Simulation summary

When Sc2CS in R3m is calculated with DFT (PBEsol) (remark: without LO-TO splitting), the highest zone-center phonon frequency is 539 cm-1.
We ran DFT (r2SCAN) on trigonal Hf₂TaSe₃Te₃ in P3m1 ((0001) biaxial strain, ε = -3%) and found that its density of states within about 0.2 eV of the Fermi level is 0.402 states/eV per atom.
When tetragonal La₂AuAl₇ in P-4m2 is calculated with SCAN, the density of states within about 0.2 eV of the Fermi level is 0.254 states/eV per atom.
When tetragonal NbCu₂ in I4/mmm is calculated with PET-OMat-S (machine-learned potential), the bulk modulus is 150 GPa.
We ran PET-MAD-S 1.6 (machine-learned potential) on hexagonal KTlSi in P-6m2 and found that its elastic constant C44 is 10.77 GPa, its Poisson's ratio (Hill average) is 0.213, its longitudinal speed of sound in a polycrystal is 3.213 km/s, its transverse speed of sound in a polycrystal is 1.940 km/s and its elastic Debye temperature is 201.2 K.
When trigonal LiTlS in P3m1 is calculated with DFT (PBEsol), the static dielectric constant is 15.
When monoclinic KNaLi₂Be₄SbP₃ in Cm is calculated with DFT (r2SCAN), the mean electron effective mass is 0.70 m_e.
We ran DFT (PBEsol) on tetragonal AgCuCdSiSe₄ in I-4 and found that its formation energy is -0.3 eV/atom.
We ran Hartree-Fock on RbK5P2 in P3m1 (+0.75% biaxial strain in the (0001) plane) (remark: without LO-TO splitting) and found that its highest zone-center phonon frequency is 183 cm-1.
When orthorhombic YScCu₂Si₂ in Imm2 is calculated with BEEF-vdW, the volume is 17 Å³/atom.
When half-Heusler ZrNiGe ((001) biaxial strain, ε = -1.5%) is calculated with SG4, the lowest optical phonon at the zone centre (negative if imaginary) is 214.4 cm⁻¹.
When monoclinic Na₂LaBiTe₄ in P2/m is calculated with DFT-LDA (remark: doubtful), the hole mass (harmonic mean over directions) is 0.349 m_e.
When BaCu4As2 in Cmmm (+2.4% biaxial strain in the (100) plane, other dimensions held) is calculated with HSE12s+SOC, the calculated band gap is 0.0 eV.
We ran DFT (PBEsol) on monoclinic Li₄IrO₄ in C2/m (remark: not the ground state) and found that its largest spin moment on one atom is 1.302 μB.
When orthorhombic Fe₃PtNi₂ in Cmmm is calculated with hybrid DFT (HSE06), the volume is 13 Å³/atom.
We ran DFT (PBEsol) on MgSnSi2Sb4 in I-4 and found that its density is 4.881 g/cm³, its mean distance to the nearest neighbour is 2.661 Å, its lattice constant a is 6.952 Å, its lattice constant c is 9.660 Å and its mean distance from the Sn site to its 4 nearest neighbours is 2.980 Å.
We ran hybrid DFT (HSE06) on Sr2ZnO3 in Imm2 and found that its volume is 15 Å³/atom.
We ran PET-OMat-S (machine-learned potential) on monoclinic Ca₂Ge₃ in C2/m and found that its formation energy is -0.3 eV/atom.
We ran PBEsol+SOC on orthorhombic NbVRh₂Pt₂Zn₂ in C222 and found that its density of states within about 0.4 eV of the Fermi level is 0.641 states/eV per atom, its largest spin moment on one atom is 0.543 μB and its largest orbital moment on one atom, in size is 0.026 μB.
When tetragonal TaCuPtPd in I-4m2 is calculated with DFT (PBEsol), the calculated band gap is 0.0 eV.
We ran DFT (PBEsol) on LaAg3Al in Cm (remark: without LO-TO splitting) and found that its highest zone-center phonon frequency is 308 cm-1.
When rhombohedral B₇P₂As₃Sb₂ in R3m (+3.6% biaxial strain in (11-20), no Poisson relaxation) is calculated with GFN1-xTB (tight binding), the calculated smallest direct gap is 0.649 eV.
We ran HISS on Nb3TiMo4 in P4/mmm and found that its volume is 16 Å³/atom.
We ran r2SCAN-L on trigonal Ta₃RuN₄ in P-3m1 and found that its volume is 11 Å³/atom.
We ran PBEsol+DMFT on orthorhombic Al₄PtNi in Cmmm and found that its largest lasting moment of a d shell in the paramagnet is 0.074 μB, its largest instantaneous moment of a d shell is 0.950 μB and its mass enhancement of the quasiparticles is 1.085.
When monoclinic In₅PAs₂Sb₂ in C2/m (shear strain of +2.25% between the [001] and [010] directions) is calculated with DFT (r2SCAN) (remark: without LO-TO splitting), the highest zone-center phonon frequency is 217 cm-1.
We ran MACE-MPA-0 (machine-learned potential) on Hf2ZrTiN4 in Pmmm and found that its bulk modulus is 271 GPa.
When rhombohedral LaCuZn₂ in R3m is calculated with hybrid DFT (HSE06) (remark: doubtful: it includes the strain energy of another functional's geometry), the formation energy is -0.3 eV/atom.
We ran hybrid DFT (HSE06) on CrPt2Pd in P4/mmm and found that its calculated band gap is 0.0 eV.
When AlGa3P3As in R3m is calculated with DFT-LDA, the volume is 21 Å³/atom.
When orthorhombic SbNS₂Cl₆ in Immm (P = 1.5 GPa) is calculated with HSE06+D3, the volume is 24 Å³/atom. Measurements on SbNS2Cl6 (Immm) at ambient pressure find a volume of 26.22 Å³/atom (diffraction).
We ran DFT (r2SCAN) on Rb2LaBiTe2S2 in P2/m and found that its density is 4.877 g/cm³, its mean distance to the nearest neighbour is 3.118 Å, its lattice constant a is 7.751 Å, its lattice constant b is 4.449 Å, its lattice constant c is 8.720 Å and its β of the conventional cell is 108.4 °.